Simulation summary

PBEsol gives Cr2PdTe6 (P-31m) (at 2 GPa) a volume of 23.4 Å³/atom.

PBEsol predicts that thoreaulite (Ta$_2$SnO$_6$) (biaxially strained by -1.5% in the (010) plane) has a volume of 12.7 Å³/atom. In the lab, unstrained Ta2SnO6 (Cc) shows a volume of 12.85 Å³/atom (diffraction).